Calculated properties

InSb-I, -1.2% strain applied along the [001] axis | PBE0 (remark: doubtful: the run may have ended in a false, metastable or unconverged electronic or spin state) | calculated smallest direct gap 0.176 eV [measured: unstrained InSb (zinc blende, F-43m): band gap = 0.23 eV (literature experimental data extrapolated to 0 K)]
TlSe-type TlInTe2 | LDA (remark: doubtful: the gap is so narrow that the bands may be crossed or inverted) | calculated smallest direct gap 0.333 eV